According to HSE, bismuth scandate [C2/c] has a magnetization M of 0.00 μB/atom.
At the r²SCAN level, Y$_{3}$Ag [Pnma] shows a compression modulus of 47 GPa.
At the r2SCAN+rVV10 level, the (11-20) surface of Sc5Te3 [P63/mcm] shows a surface energy γ of 0.88 J m-2.
At the r2SCAN+rVV10 level, GeP$_{2}$S$_{6}$ [R3] shows a magnetization M of 0.00 μB/atom.
According to r2SCAN+rVV10, the half-Heusler titanium nickel tin (331) surface (spin-unpolarized) (remark: may be polar) has a surface energy γ of 2.33 J m-2.
At the r²SCAN level, Sc$_{4}$V$_{2}$O$_{9}$ [P$\bar{3}$c1] shows a ρ of 4.23 g cm⁻³, a decomposition energy ΔE$_{d}$ (compound minus competing phases) of 55 meV atom⁻¹ and an energy of cohesion of 6.80 eV atom⁻¹.
According to r2SCANh, of the electrons alone, at long wavelengths, Be$_{2}$Si$_{2}$AsP$_{3}$ [C2] has a double refraction of 0.026 and a refractive index of 2.921.
According to r2SCAN+rVV10, SbTe5 [P2/m] has a volume of 31.7 Å3/atom.
At the r2SCAN+rVV10 level, Hg$_{2}$SnGeAs$_{4}$ [I$\bar{4}$] shows a visible light transmittance of a film 10 nm thick of 36 %, a −ε$_{1}$/ε$_{2}$ at 1550 nm of 0.00, a reflectivity at 1550 nm of 42 % and an absolute reflectance anisotropy between polarizations at 1550 nm of 1 points.
At the GGA-PBEsol level, Co3O2(BO3) [Pbam] (compare: mixture) shows a volume calculated with the PBEsol functional of 8.73 Å3/atom, an energy of formation ΔE$_{f}$ (GGA-PBEsol) of -1.268 eV atom⁻¹ and a PBEsol max. site moment of 2.26 Bohr magnetons. As measured, it has a volume of 9.47 Å³/atom (diffraction).
At the r2SCANh level, CaHfN$_{2}$ [R$\bar{3}$m] shows an ε$_{s}$ of 57.5.
At the r2SCAN+rVV10 level, Sc$_{3}$MgIn$_{4}$ [I4/mmm] (remark: the magnetic order is undecided) shows a magnetization M of 0.12 μB/atom.
According to r2SCAN+rVV10, Ge3SbTe6 [P21/m] has a volume of 29.5 Å3/atom.
According to GGA-PBEsol, L21 Ni$_{2}$TaAl has a compression modulus of 211 GPa.
At the full matrix elements in PBEsol, on HSE06's bands level, AgZn$_{2}$BO$_{4}$ [I$\bar{4}$2m] shows a full-matrix-element electron mobility of 170 cm² V⁻¹ s⁻¹.
At the HSE06+D3 level, aluminum monosulfide [R3m] shows a computed E$_{g}$ of 2.08 eV.
According to r²SCAN, ordered BeSn0.5Si0.5Sb2 [No. 82] has a magnetization M of 0.00 μB/atom.
According to r²SCAN, Sr2Pd4Sn3 [Cmce] has a volume of 21.9 Å3/atom.
According to r²SCAN, the Nb$_{3}$Al$_{2}$ (100) surface [P4/mbm] has a surface energy γ of 2.42 J m-2.
At the HSEsol level, ZnAlPSe [R3m] shows a volume of 21.1 Å3/atom.
According to r²SCAN, the Dy$_{3}$Cu$_{3}$Sb$_{4}$ (110) surface [I$\bar{4}$3d] (remark: 4f levels left out) has a VBM depth below vacuum of 3.49 eV.
According to r²SCAN, MgMnTe$_{2}$ [I$\bar{4}$2d] (remark: without LO-TO splitting) has a highest optical phonon frequency at Γ of 252 cm⁻¹.
According to GGA-PBEsol, the γ-Nb$_{4}$N$_{3}$ (110) surface has a surface energy γ of 2.57 J m-2.
At the r²SCAN level, the strontium pyroarsenate (010) surface [C2/m] shows a surface energy γ of 0.70 J m-2.